crystal, space group, case, functional, remark, highest zone-center phonon frequency [cm-1], experiment
Ge4SF6, R3, at 4.5 GPa, SevenNet-l3i5+D3(BJ) (machine-learned potential), doubtful: it relaxed to a cell whose proportions differ from the given one's by over 8%; without LO-TO splitting, 407, -
zinc sulfide ZnS, #156, +1% isotropic strain within the (11-20) plane, GGA-PBEsol, without LO-TO splitting, 333, "unstrained ZnS (F-43m): highest zone-centre phonon = 277.5 cm⁻¹ (16 K, Raman scattering)"
barium yttrium copper sulfide BaYCuS3, #63, -, GGA-PBEsol, without LO-TO splitting, 320, -
titanium rhodium bismuth arsenide Ti2Rh2BiAs, #115, -, r²SCAN, without LO-TO splitting, 285, -
sodium silver gallium telluride NaAgGa2Te4, #82, -, PET-OMat-S (machine-learned potential), without LO-TO splitting, 195, -
nickel germanide Ni5Ge, #65, -, HSE, doubtful: the result may have an error that comes from the set-up or the analysis; without LO-TO splitting, 447, -
potassium lanthanum iron oxide KLa2FeO6, #148, -, CHGNet 0.3.0+D3(BJ) (machine-learned potential), without LO-TO splitting, 623, -
SnC6Si, P3m1, -, PET-OMat-S (machine-learned potential), without LO-TO splitting, 1155, -
In2Ga2PAs3, #156, under 6 GPa, PBEsol+D3(BJ), without LO-TO splitting, 363, -
aluminum thallium antimonide AlTlSb2, #122, constrained to the AlTlBi2 lattice, PET-MAD-S 1.6 (machine-learned potential), without LO-TO splitting, 281, -
intermetallic RhNiAl2, #225, -, GGA-PBEsol, without LO-TO splitting, 335, -
Sb3Se2, R-3m, -1.2% biaxial strain in the (0001) plane, r²SCAN, without LO-TO splitting, 189, -
LaGeTaO6, P-31c, -, MACE-MPA-0 (machine-learned potential), without LO-TO splitting, 728, -
CaLuSeS, R3m, -, optB88-vdW, without LO-TO splitting, 278, -
Sc3GeTe2, Immm, -, HSE, without LO-TO splitting, 252, -
intermetallic Y2Zn, #140, -, GGA-PBEsol, without LO-TO splitting, 158, -
calcium magnesium cadmium oxide CaMg2CdO4, #65, -1.5% isotropic strain within the (001) plane, r2SCAN+D3(BJ)-ATM, without LO-TO splitting, 608, -
intermetallic Mg4IrPtAl2, #187, -, GGA-PBEsol, without LO-TO splitting, 357, -
RbKTl2Cu4Te4, C2/m, -, GGA-PBEsol, without LO-TO splitting, 194, -
vanadium palladium nitride V2PdN, #194, -, PET-MAD-S 1.6 (machine-learned potential), without LO-TO splitting, 629, -
CdAl2SeTe3, #1, -, PET-OMat-S (machine-learned potential), without LO-TO splitting, 334, -
Zn5S4Te, #156, "-3% strain along [1-100], no Poisson relaxation", Stillinger-Weber (force field), without LO-TO splitting, 469, -
cesium yttrium thallium selenide CsY2TlSe4, #187, uniaxial strain ∥ [0001]: +0.5%, GGA-PBEsol, without LO-TO splitting, 225, -
K2Li2Cd2Se3S, #5, -, GGA-PBEsol, without LO-TO splitting, 351, -
Ag2GeSiS4, #42, -, GGA-PBEsol, without LO-TO splitting, 509, -
lanthanum palladium phosphide LaPdP, #109, -, r²SCAN, without LO-TO splitting, 307, -
Ag2ZnSiTe4, #82, -, PET-OMat-S (machine-learned potential), without LO-TO splitting, 321, -
ZnTiO3, P-1, +1% biaxial strain in the (001) plane, GGA-PBEsol, without LO-TO splitting, 840, -
BeZn2S2Se, #156, -, PET-MAD-S 1.6 (machine-learned potential), without LO-TO splitting, 604, -
Ni3PdCd8, Pm-3m, -, MACE-MPA-0 (machine-learned potential), without LO-TO splitting, 156, -
Al4SiC4, #186, -, GGA-PBEsol, without LO-TO splitting, 888, -
TiCd2, P4/nmm, -, PET-MAD-S 1.6 (machine-learned potential), without LO-TO splitting, 280, -